{"compound": "ZrTaSi", "space_group": "Pnma, No. 62", "method": "DFT-PBEsol", "density [g/cm³]": 9.460, "mean distance to the nearest neighbour [Å]": 2.646, "lattice constant a [Å]": 6.947, "lattice constant b [Å]": 3.604, "lattice constant c [Å]": 8.419, "mean distance from the Zr site to its 9 nearest neighbours [Å]": 2.938}
{"compound": "PbSi3C4", "space_group": "Pmm2", "method": "PET-MAD-S 1.6 (machine-learned potential)", "bulk modulus [GPa]": 190}
{"compound": "LiLa2RuO6", "space_group": "P2_1/c, No. 14", "system": "-0.75% strain applied along the [010] axis", "measured": "unstrained LiLa2RuO6 (P21/c): volume = 12.20 Å³/atom (diffraction)", "method": "DFT-PBE", "remark": "not the ground state", "volume [Å³/atom]": 12.6}
{"compound": "Ga8Te2Se5S", "space_group": "P3m1, No. 156", "system": "-1% strain applied along the [11-20] axis", "method": "PBE+D3(BJ)", "hole mass (harmonic mean over directions) [m_e]": 0.269, "energy relative to the unstrained cell [meV/atom]": 0.720, "uniaxial stress, positive in tension [GPa]": -0.830}
{"compound": "NdCo2Pb2", "space_group": "P4/nmm, No. 129", "method": "DFT-PBE", "energy of formation [eV/atom]": 0.05}
{"compound": "cubic SrTiO3", "space_group": "Pm-3m", "system": "+0.8% biaxial strain in the (001) plane", "measured": "unstrained SrTiO3 (Pm-3m): volume = 11.91 Å³/atom (diffraction)", "method": "PET-OMat-S (machine-learned potential)", "volume [Å³/atom]": 12.4}
{"compound": "epsilon-FeSi", "space_group": "P2_13, No. 198", "system": "-0.8% strain applied along the [111] axis", "method": "DFT-PBEsol", "energy relative to the unstrained cell [meV/atom]": 0.898, "uniaxial stress, positive in tension [GPa]": -3.277}
{"compound": "WMoO6", "space_group": "Amm2, No. 38", "system": "-1.5% strain applied along the [010] axis", "method": "DFT (LDA)", "volume [Å³/atom]": 13.6}
{"compound": "VSSe", "system": "sheet, +0.5% biaxial strain in its plane", "method": "hybrid DFT (HSE06)", "remark": "doubtful", "ionization energy [eV]": 6.68}
{"compound": "MgZn4O5", "space_group": "I-4, No. 82", "system": "+2% (001) biaxial strain", "method": "MACE-MPA-0 (machine-learned potential)", "volume [Å³/atom]": 12.5}
{"compound": "TiSnSi2O8", "space_group": "Immm, No. 71", "method": "PBE+U", "volume [Å³/atom]": 10.0}
{"compound": "PbCaHfSnO6", "space_group": "F-43m, No. 216", "method": "hybrid DFT (HSE06)", "theoretical smallest direct gap [eV]": 4.862}
{"compound": "ScInN2", "space_group": "R-3m, No. 166", "method": "B3LYP", "theoretical smallest direct gap [eV]": 4.149}
{"compound": "Zn2GeP2Br2", "space_group": "C2", "method": "DFT-PBEsol", "remark": "doubtful: it includes the strain energy of another functional's geometry", "energy of formation [eV/atom]": -0.23}
{"compound": "ScBAs2", "space_group": "Cm, No. 8", "method": "MACE-MPA-0 (machine-learned potential)", "lowest optical phonon at the zone centre (negative if imaginary) [cm⁻¹]": 56.84}
{"compound": "Al2PN", "space_group": "P-4m2", "system": "at 2 GPa", "method": "DFT-PBE", "lowest optical phonon at the zone centre (negative if imaginary) [cm⁻¹]": 211.9}
{"compound": "PtSi", "space_group": "P6_3mc, No. 186", "method": "PET-MAD-S 1.6 (machine-learned potential)", "remark": "doubtful: it relaxed to a cell whose proportions differ from the given one's by over 8%", "energy relative to the Pnma structure [meV/atom]": 310.7}
{"compound": "La6ZnInC2", "space_group": "P4/mmm", "system": "on the lattice of La6CdInC2", "method": "DFT-PBEsol", "mean distance to the nearest neighbour [Å]": 2.792, "mean distance from the Zn site to its 12 nearest neighbours [Å]": 3.636}
{"compound": "HfMoN2", "space_group": "P-6m2", "method": "revPBE", "density of states within about 0.2 eV of the Fermi level [states/eV per atom]": 0.640}
{"compound": "La2Ag4TlCd", "space_group": "P4/mmm, No. 123", "method": "DFT-PBE", "density [g/cm³]": 8.818, "mean distance to the nearest neighbour [Å]": 3.137, "lattice constant a [Å]": 5.139, "lattice constant c [Å]": 7.316, "mean distance from the Tl site to its 8 nearest neighbours [Å]": 3.189}
{"compound": "Mg3Cd3SeTe5", "space_group": "P3m1, No. 156", "system": "+3.6% (10-10) biaxial strain", "method": "PBE0@PBE", "theoretical band gap [eV]": 1.81}
{"compound": "Pb2SnTiO6", "space_group": "P4mm", "method": "MACE-MPA-0 (machine-learned potential)", "volume [Å³/atom]": 13.8}
{"compound": "Mo2S3Se", "space_group": "Cm, No. 8", "method": "DFT (LDA)", "theoretical smallest direct gap [eV]": 1.458}
{"compound": "CaCdSn", "space_group": "P-62m, No. 189", "measured": "a = 7.627, c = 4.7 Å (single crystal, powder XRD)", "method": "DFT-PBEsol", "lattice constant a [Å]": 7.556, "lattice constant c [Å]": 4.623, "density [g/cm³]": 5.911, "mean distance to the nearest neighbour [Å]": 3.007}
{"compound": "VBrCl", "space_group": "Cm, No. 8", "system": "pressurized to 1.5 GPa", "method": "PBE0", "theoretical band gap [eV]": 4.72}
{"compound": "Ni3Al", "space_group": "Fm-3m, No. 225", "system": "pressurized to 6 GPa", "method": "DFT-PBEsol", "remark": "without LO-TO splitting", "top optical phonon [cm-1]": 352}
{"compound": "LaYAl2O6", "space_group": "I-42m, No. 121", "method": "DFT-PBE", "remark": "doubtful", "hole mass (harmonic mean over directions) [m_e]": 1.094}
{"compound": "Pt2IrNiSi4", "space_group": "Pm, No. 6", "method": "DFT (LDA)", "density of states at the Fermi level [states/eV per atom]": 0.245}
{"compound": "MgSe", "space_group": "F-43m, No. 216", "system": "lattice parameters set to MgS values", "measured": "unstrained MgSe (zincblende, F-43m): band gap = 4.0 eV", "method": "PBE+SOC", "theoretical band gap [eV]": 3.10}
{"compound": "MgSnN2", "space_group": "P3m1, No. 156", "system": "pressurized to 12 GPa", "measured": "MgSnN2 (alloy, Fm-3m) at ambient pressure: band gap = 2.3 eV", "method": "DFT-PBEsol", "theoretical band gap [eV]": 0.00}
{"compound": "Cu2WO4", "space_group": "Fd-3m, No. 227", "method": "DFT-PBEsol", "energy of formation [eV/atom]": -1.23}
{"compound": "Ta2NbC3", "space_group": "P-3m1, No. 164", "method": "PET-OMat-S (machine-learned potential)", "lowest optical phonon at the zone centre (negative if imaginary) [cm⁻¹]": 86.59}